First-principles data

formula	space group	theory	result	experimental value
Sc2MgGa2	P4/mbm	r2SCAN meta-GGA	V/N 20 Å^3/atom	volume 20.07 Å³/atom (293 K, diffraction)
Gd(CN2)F (010)	Cmcm	r2SCAN meta-GGA	E_vac − E_VBM 6.5 eV	-